First-principles data

ordered AuGaTe$_{0.5}$Se$_{1.5}$ (space group C2, No. 5)
functional: PET-OMat-S (machine-learned potential)
volume: 26.8 Å³/atom

SnCuAu$_{2}$ (space group R3m, No. 160), biaxially strained by -1.5% in the (10-10) plane
functional: SevenNet-0 (machine-learned potential)
energy relative to the unstrained cell: 0.721 meV/atom
mean in-plane stress, positive in tension: -0.377 GPa

MgTe (space group F-43m)
functional: hybrid DFT (HSE06)
theoretical band gap: 3.26 eV
lab value: band gap 3.5 eV (quoted in the Experimental column of Table 1)

Cu$_{3}$Au$_{2}$ (space group I4/mmm, No. 139), under 3 GPa pressure
functional: DFT (r2SCAN)
volume: 13.7 Å³/atom